First-principles data

trigonal Sn$_{2}$GeSi$_{5}$ (space group P3m1) by GFN1-xTB (tight binding) -> volume 24.7 Å³/atom
tetragonal Ni$_{2}$AuIn (space group P4/mmm), lattice fixed to that of Pd$_{2}$AuIn by PBEsol -> DOS within ~0.2 eV of E$_{F}$ 0.452 states/eV per atom, max. atomic spin moment m$_{s}$ 0.000 μ_B, direction-averaged ω$_{p}$ 2.954 eV, basal-plane Drude plasma energy ħω_p 2.644 eV, intraband plasma frequency ω$_{p}$ (E ∥ c) 3.491 eV, mean ρ$_{0}$ × λ over crystal directions 26.93 10⁻¹⁶ Ω m²
Ca2RuGa3 (space group R-3m) by HSE12 -> calculated E$_{gap}$ 0.00 eV
rhombohedral CsNaLiAs (space group R3m) by OFR2 -> ΔH$_{f}$ -0.49 eV atom⁻¹
orthorhombic MoW$_{2}$N$_{6}$ (space group C222), P = 1.5 GPa by r2SCAN (remark: doubtful) -> mean high-frequency relative permittivity 10.08, static refractive index n(0) averaged over directions 3.174
monoclinic CsHF (space group C2/m), P = 1.5 GPa by PBEsol -> lowest q = 0 optical phonon frequency ν$_{opt}$ (minus sign if imaginary) 35.62 1/cm, mean high-frequency relative permittivity 2.411, static refractive index n(0) averaged over directions 1.553
tetragonal LaHfAs (space group P4/nmm) by PET-MAD-S 1.6 (machine-learned potential) -> ΔH$_{f}$ -1.04 eV atom⁻¹
α-GeTe (space group R3m), +5.4% shear strain between [11-20] and [1-100] by AM05 -> strain energy 9.805 meV per atom, shearing stress (τ) 2.090 GPa
orthorhombic ScV$_{2}$N$_{2}$ (space group Immm) by optB86b-vdW -> calculated E$_{gap}$ 0.00 eV
cubic InB$_{3}$N$_{4}$ (space group P-43m) by LDA -> bulk modulus 295 GPa
Ru2PtNi (space group Cmmm) by HSE06 -> calculated E$_{gap}$ 0.00 eV
tetragonal Pr$_{2}$Sn$_{2}$O$_{5}$S$_{2}$ (space group I4/mmm) by PBEsol -> crystal density 5.955 g/cm3, average distance from each atom to its closest neighbor 2.260 angstrom, cell length a 3.925 angstrom, lattice parameter c 24.02 angstrom, average nearest-neighbor distance at the 5-coordinate Sn site 2.038 angstrom
hexagonal vanadium monoselenide (VSe) (space group P6$_{3}$/mmc), -1% uniaxial deformation along [0001] by MACE-MPA-0 (machine-learned potential) (remark: not the ground state) -> volume 17.9 Å³/atom [experimental value: unstrained VSe (P63/mmc): volume 16.59 Å³/atom (diffraction)]
orthorhombic CaGe (space group Cmcm) by PBEsol (remark: doubtful) -> average Fermi velocity 3.812 10⁵ m/s
tetragonal ScAu$_{4}$ (space group I4/m), +0.8% uniaxial deformation along [110] by WC -> DOS within ~0.2 eV of E$_{F}$ 0.282 states/eV per atom
gallium(III) arsenide (GaAs), +1.5% uniaxial deformation along [001] by r2SCAN -> strain energy 1.367 meV per atom, stress along the uniaxial loading direction (positive for tension) 1.356 GPa
Sc3NiCu2 (space group P4/mmm) by MS0 -> DOS within ~0.2 eV of E$_{F}$ 0.665 states/eV per atom
In2Ga2AlAs5 (space group I-4m2), +1.6% biaxial strain in the (001) plane by HSE06 -> ε$_{⊥}$ (normal to the (001) plane) -1.539 %
orthorhombic TaW$_{3}$CN$_{3}$ (space group Pmm2) by r2SCAN-L -> volume 10.5 Å³/atom
trigonal Ta$_{5}$W (space group P-3m1) by SevenNet-l3i5 (machine-learned potential) -> volume 18.0 Å³/atom
orthorhombic Rh$_{3}$AsP (space group I2$_{1}$2$_{1}$2$_{1}$) by SCAN -> DOS within ~0.4 eV of E$_{F}$ 0.503 states/eV per atom
rhombohedral CdIn$_{2}$PbO$_{6}$ (space group R-3) by PBEsol -> lowest q = 0 optical phonon frequency ν$_{opt}$ (minus sign if imaginary) 81.87 1/cm
Zr2Fe2Al (space group Immm), -1.5% uniaxial strain along [100] by HSE06 -> DOS within ~0.2 eV of E$_{F}$ 0.444 states/eV per atom, strain energy 1.817 meV per atom, stress along the uniaxial loading direction (positive for tension) -2.494 GPa
PtAg3 (space group C2/m) by MACE-MPA-0 (machine-learned potential) -> bulk modulus 114 GPa
beta-silicon nitride (space group P6$_{3}$/m) by PBEsol -> lowest q = 0 optical phonon frequency ν$_{opt}$ (minus sign if imaginary) 174.1 1/cm, lattice thermal conductivity (κ$_{xx}$ + κ$_{yy}$ + κ$_{zz}$)/3 at 300 K 155.8 W/mK, basal-plane (⊥ c) lattice thermal conductivity at T = 300 K 106.8 W/mK, c-axis lattice thermal conductivity at 300 K 253.8 W/mK, orientation-averaged phonon thermal conductivity at 300 K for isotopically pure material 162.5 W/mK [experimental value: thermal conductivity 20 W/(m K) (ceramic, 300 to 1260 K, hot-pressed, mean over range), thermal conductivity 69 W/(m K) (in the basal plane, 300 K), thermal conductivity 180 W/(m K) (β, single crystal, along c, single grain within a sintered ceramic, thermoreflectance microscopy)]
cubic HfRuRhGa (space group F-43m) by MS0 -> volume 14.9 Å³/atom
triclinic copper(II) tungstate by MACE-MPA-0 (machine-learned potential) (remark: not the ground state; without LO-TO splitting) -> top zone-centre optical mode 783 1/cm [experimental value: highest zone-centre phonon 905.9 cm⁻¹ (single crystal, Raman scattering)]
rhombohedral In$_{3}$AlSe$_{6}$ (space group R3) by PBEsol (remark: without LO-TO splitting) -> top zone-centre optical mode 264 1/cm
orthorhombic BaSrAg$_{2}$Ga$_{6}$ (space group Amm2) by PBEsol -> longitudinal sound speed in the polycrystalline material 3.803 km s⁻¹, transverse acoustic velocity v$_{T}$ in polycrystalline form 2.045 km s⁻¹, Debye temperature from elastic constants 244.4 K
tetragonal BeHg$_{3}$S$_{4}$ (space group I-42m), biaxially strained by -0.5% in the (001) plane by r2SCAN -> lowest q = 0 optical phonon frequency ν$_{opt}$ (minus sign if imaginary) 26.90 1/cm
orthorhombic YTiNO$_{2}$ (space group I2$_{1}$2$_{1}$2$_{1}$) by r2SCAN+D3(BJ) -> calculated E$_{gap}$ 1.74 eV
hexagonal Sr$_{3}$BPO$_{3}$ (space group P6$_{3}$/mmc) by r2SCAN (remark: without LO-TO splitting) -> top zone-centre optical mode 1255 1/cm